compound, symmetry, case, functional, result, expt.
Mg2HgIn2Pb, Pm, -, PBEsol, lattice constant a 6.579 Å; lattice constant b 4.469 Å; lattice constant c 9.802 Å; density 7.909 g/cm³; mean distance to the nearest neighbour 3.068 Å; β of the conventional cell 91.84 °, -
C3 Ge2 Pb5, R3m, at 3 GPa, PBE, lattice constant a 3.682 Å; lattice constant c 57.76 Å; density 8.944 g/cm³; mean distance to the nearest neighbour 2.466 Å; shortest distance from Pb to its first shell of neighbours 2.272 Å; longest distance from Pb to its first shell of neighbours 3.020 Å, -
ordered Si₀.₅Ge₀.₂₅Sn₀.₂₅, R3m, -, PBEsol, lattice constant a 4.080 Å; lattice constant c 20.00 Å; density 4.275 g/cm³; mean distance to the nearest neighbour 2.422 Å, -
Sb2 Te3, -, isolated sheet, PBE, lattice constant a 4.312 Å; mean distance to the nearest neighbour 3.053 Å; height between the outermost atoms 7.410 Å; shortest distance from Te to its first shell of neighbours 3.019 Å; longest distance from Te to its first shell of neighbours 3.192 Å, -
InAl5P2As4, Pmm2, -2.4% biaxial strain in the (010) plane, PBEsol, lattice constant a 3.915 Å; lattice constant b 4.090 Å; lattice constant c 16.62 Å; density 3.815 g/cm³; mean distance to the nearest neighbour 2.407 Å; shortest distance from In to its first shell of neighbours 2.511 Å, -
AlBN2, Pmm2, at 1.5 GPa, r²SCAN+rVV10, lattice constant a 2.745 Å; lattice constant b 6.073 Å; lattice constant c 4.986 Å; density 2.630 g/cm³; mean distance to the nearest neighbour 1.531 Å; shortest distance from N to its first shell of neighbours 1.408 Å, -
Mg1 O2 Sn1, Imma, Imma order, PBE, lattice constant a 5.555 Å; lattice constant b 5.594 Å; lattice constant c 9.295 Å; density 4.024 g/cm³; mean distance to the nearest neighbour 2.065 Å, -
Hf1 O6 Pb2 Zr1, Fm-3m, -, r2SCAN, lattice constant a 8.292 Å; density 9.090 g/cm³; mean distance to the nearest neighbour 2.240 Å, -
In1 N3 Y2, Immm, -, PBEsol, lattice constant a 3.403 Å; lattice constant b 4.830 Å; lattice constant c 10.04 Å; density 6.734 g/cm³; mean distance to the nearest neighbour 2.384 Å, -
Co6 Nb1 Ti1, P4/mmm, +2% uniaxial strain along [001], PBEsol, lattice constant a 3.533 Å; lattice constant c 7.232 Å; density 9.094 g/cm³; mean distance to the nearest neighbour 2.498 Å; shortest distance from Ti to its first shell of neighbours 2.498 Å; longest distance from Ti to its first shell of neighbours 2.509 Å, -
Bi2 Ga1 In1 S6, P-6m2, +1.5% uniaxial strain along [0001], PBEsol, lattice constant a 4.227 Å; lattice constant c 15.79 Å; density 5.404 g/cm³; mean distance to the nearest neighbour 2.548 Å; shortest distance from In to its first shell of neighbours 2.440 Å; longest distance from In to its first shell of neighbours 2.642 Å, -
AuAg7InSn, Pm, -0.8% uniaxial strain along [001], r2SCAN, lattice constant a 5.102 Å; lattice constant b 3.165 Å; lattice constant c 11.77 Å; density 10.43 g/cm³; mean distance to the nearest neighbour 2.872 Å; shortest distance from In to its first shell of neighbours 2.975 Å, -
cubic Na₃SbSe₄, -, -, PBE, lattice constant a 7.567 Å; density 3.884 g/cm³; mean distance to the nearest neighbour 2.739 Å, a = 7.48 Å (powder XRD)
Ni3 Pd1 Si2 Sn2, Pm, -, PBEsol, lattice constant a 5.271 Å; lattice constant b 3.628 Å; lattice constant c 6.294 Å; density 7.949 g/cm³; mean distance to the nearest neighbour 2.361 Å; β of the conventional cell 90.33 °, -
Ge1 Hf1 Rh1, P-62m, -, r2SCAN, lattice constant a 6.569 Å; lattice constant c 3.914 Å; density 12.06 g/cm³; mean distance to the nearest neighbour 2.603 Å; shortest distance from Hf to its first shell of neighbours 2.768 Å; longest distance from Hf to its first shell of neighbours 3.391 Å, "a = 6.591, c = 3.882 Å (X-ray powder diffraction)"
ordered Ge₀.₅Sn₀.₅Se₂, -, isolated sheet, LDA, lattice constant a 3.659 Å; lattice constant b 6.330 Å; mean distance to the nearest neighbour 2.569 Å; height between the outermost atoms 3.103 Å; shortest distance from Sn to its first shell of neighbours 2.662 Å; longest distance from Sn to its first shell of neighbours 2.670 Å, -
defect chalcopyrite HgAl₂S₄, -, at 2 GPa, PBEsol, lattice constant a 5.427 Å; lattice constant c 10.09 Å; density 4.276 g/cm³; mean distance to the nearest neighbour 2.292 Å; mean distance from the S site to its 3 nearest neighbours 2.344 Å, "HgAl2S4 (I-4) at ambient pressure: a = 5.488, c = 10.26 Å; HgAl2S4 (tetragonal, chalcopyrite type, I-4) at ambient pressure: density 4.11 g/cm³ (X-ray density)"
Al3 Ca2 Eu1 Si3, P6₃/mmc, -, PBE+U, lattice constant a 4.219 Å; lattice constant c 26.63 Å, -
Ba1 Mn2 O6 Sn1, P4/mmm, at 3 GPa, PBEsol, lattice constant a 3.828 Å; lattice constant c 7.592 Å; density 6.896 g/cm³; mean distance to the nearest neighbour 2.049 Å; shortest distance from O to its first shell of neighbours 1.862 Å; longest distance from O to its first shell of neighbours 1.934 Å, -
Hf1 Si4 Ta3, Pmm2, at 10 GPa, PBE, lattice constant a 3.240 Å; lattice constant b 8.022 Å; lattice constant c 4.815 Å; density 11.06 g/cm³; mean distance to the nearest neighbour 2.640 Å; shortest distance from Hf to its first shell of neighbours 2.686 Å, -
Si5P6O25, R-3, +2.4% biaxial strain in the (0001) plane, PBE, lattice constant a 8.172 Å; lattice constant c 24.00 Å; density 2.606 g/cm³; mean distance to the nearest neighbour 1.567 Å; shortest distance from Si to its first shell of neighbours 1.607 Å; longest distance from Si to its first shell of neighbours 1.806 Å, -
Al8 S1 Se3 Te4, P3m1, -3.6% biaxial strain in the (0001) plane, r²SCAN+D3(BJ), lattice constant a 3.750 Å; lattice constant c 34.23 Å; density 3.965 g/cm³; mean distance to the nearest neighbour 2.499 Å; shortest distance from Te to its first shell of neighbours 2.588 Å; longest distance from Te to its first shell of neighbours 2.589 Å, -
Au3 Ge2 Pd3, R-3m, at 4 GPa, PBE, lattice constant a 4.446 Å; lattice constant c 23.02 Å; density 13.34 g/cm³; mean distance to the nearest neighbour 2.711 Å; mean distance from the Au site to its first shell of neighbours 2.934 Å, -
Mo3 Se2 Te6 W1, Cm, -, rev-vdW-DF2, lattice constant a 28.41 Å; lattice constant b 3.477 Å; lattice constant c 6.016 Å; density 7.954 g/cm³; mean distance to the nearest neighbour 2.639 Å; β of the conventional cell 101.4 °, -